First-principles data

At the HSE06 hybrid DFT level, monoclinic Hg1 I4 Pb1 (No. 12) shows a theoretical direct band gap of 2.29 eV and a theoretical Eg (with SOC) of 1.63 eV.
According to r²SCAN with spin-orbit coupling, monoclinic Ag1 Cd1 Ga1 Te3 (No. 8) (temperature: 300, doping: 20) has an electron conductivity effective mass m*c (n = 10²⁰ cm⁻³, T = 300 K) of 0.26 m₀, a maximum n-type power factor at 300 K (τ = 10 fs) of 3.7 μW/(cm K²), a best-axis power factor S²σ at optimal electron doping at 300 K for a relaxation time of 10 fs of 9.7 μW/(cm K²), a hole conductivity effective mass m*c (p = 10²⁰ cm⁻³, T = 300 K) of 0.44 m₀, a maximum p-type power factor at 300 K (τ = 10 fs) of 7.0 μW/(cm K²) and a maximum p-type power factor along the best axis at 300 K (τ = 10 fs) of 16.6 μW/(cm K²).
According to r²SCAN+rVV10, β-Li2SO4 (P21/c) (remark: without LO-TO splitting) has a highest phonon wavenumber at q = 0 (without LO–TO splitting) of 1206 1/cm. Experimentally, it has a highest zone-centre phonon of 1194 cm⁻¹ (Raman).
At the HSE06+D3 level, trigonal Bi3 Br7 Te1 (No. 156) shows a mean atomic volume of 33.8 A^3/atom.
According to HSE06 hybrid DFT, rhombohedral Cl1 O3 Rb1 (No. 160) has a theoretical E_gap of 6.88 eV.
At the DFT (PBEsol) level, cubic Ba3 Ge4 Rh4 (No. 217) shows a formation energy per atom of -0.67 eV atom⁻¹.
At the r2SCAN meta-GGA level, monoclinic O8 Sb1 Ta2 Tb1 (No. 5) (remark: 4f moments left out) shows a magnetization M of 0.00 Bohr magnetons per atom.
At the r²SCAN, from the optical spectrum level, Sr2CoScPO3 (P4/nmm) shows a Drude plasma frequency of 2.48 eV.
According to DFT (PBEsol), tetragonal Al3 Li2 Mg1 (No. 141) has a formation energy per atom of -0.06 eV atom⁻¹.
According to r2SCAN meta-GGA, rhombohedral Mo₂O₆·H₂O (No. 146) has a formation energy per atom of -1.78 eV atom⁻¹.
According to anisotropic Eliashberg theory in PBEsol, NiAs-type PtSb has a superconducting critical temperature Tc (anisotropic Migdal–Eliashberg) of 1.6 K. As measured, it has a superconducting temperature of 2.1 K (B8_1).
At the r²SCAN+rVV10 level, orthorhombic Ge3 La3 Sn2 (No. 63) shows a ρ of 6.70 g cm⁻³, an energy relative to competing phases of 49 meV/atom, a crystal binding energy relative to isolated atoms of 4.79 eV atom⁻¹ and a density of states at the Fermi level of 0.42 per eV per atom.
According to r²SCAN+rVV10, for the best-conducting or the mean polarisation, orthorhombic Lu1 Te2 (No. 71) has a lowest plasmon energy for the electric field along the most conductive direction or averaged over directions of 2.35 eV.
According to r2SCAN meta-GGA, trigonal Ge2 H6 Mg6 Ni1 (No. 164) (remark: the magnetic order is undecided) has a maximum atomic magnetic moment μ_max of 0.67 μB, a magnetization of 0.00 T, an absolute value of the spin polarization at EF of 0.0 % and an energy by which FM order is favored over the best competing order of -3 meV per magnetic atom.
According to BEEF-vdW, La2NiAuSn2 (P3m1) (compare: mixture) has a DFT formation energy E_form (BEEF-vdW) of -0.685 eV atom⁻¹, a BEEF-vdW ensemble spread in E_form of 0.104 eV atom⁻¹, a spread of ΔE = E − E(competing-phase mixture) of 15 meV/atom and an ensemble fraction with E < E(competing-phase mixture) of 0.0 %.
At the r2SCAN meta-GGA level, LaIrSi3 (I4mm) shows a formation energy per atom of -0.89 eV atom⁻¹.
At the r²SCAN+rVV10 level, K2Si4O9 (P63/m) shows an ε(0) of 6.8.
At the r²SCAN, from the optical spectrum level, orthorhombic Br1 Cl2 Zr1 (No. 63) shows a Drude plasma frequency of 2.60 eV.
According to r²SCAN+rVV10, at 0 K, by one route, rhombohedral Ca1 I8 Pb3 (No. 166) has a spontaneous polarization of 0.0 μC cm⁻².
According to Boltzmann equation in PET-MAD (on a structure that the potential relaxed and DFT didn't), Li4BN5 (R-3m) (temperature: 300) has an isotropic average of the lattice thermal conductivity κl at 300 K from MLP-based BTE calculations of 3.90 W m-1 K-1, a directionally averaged lattice thermal conductivity κL of the isotopically pure crystal at 300 K from the phonon BTE with an ML potential of 3.90 W m-1 K-1, a mode-averaged relative phonon linewidth ⟨Γ/ω⟩ (MLFF + BTE, 300 K) of 6.0 % and a cutoff MFP giving half of the total lattice thermal conductivity at 300 K by the BTE with a machine-learned force field of 7.2 nm.
According to r2SCAN meta-GGA, CaNbOF5 (I4mm) has a magnetization M of 0.00 Bohr magnetons per atom.
At the r2SCAN meta-GGA level, MoReO6 (P4/mmm) shows a ρ of 5.87 g cm⁻³, an energy relative to competing phases of 39 meV/atom, a crystal binding energy relative to isolated atoms of 5.66 eV atom⁻¹ and a density of states at the Fermi level of 0.16 per eV per atom.
According to r2SCAN meta-GGA, orthorhombic I1 O4 Y1 (No. 29) has a formation energy per atom of -1.88 eV atom⁻¹.
According to r2SCAN meta-GGA, orthorhombic In2 O9 Te3 (No. 62) has an ε(0) of 15.5.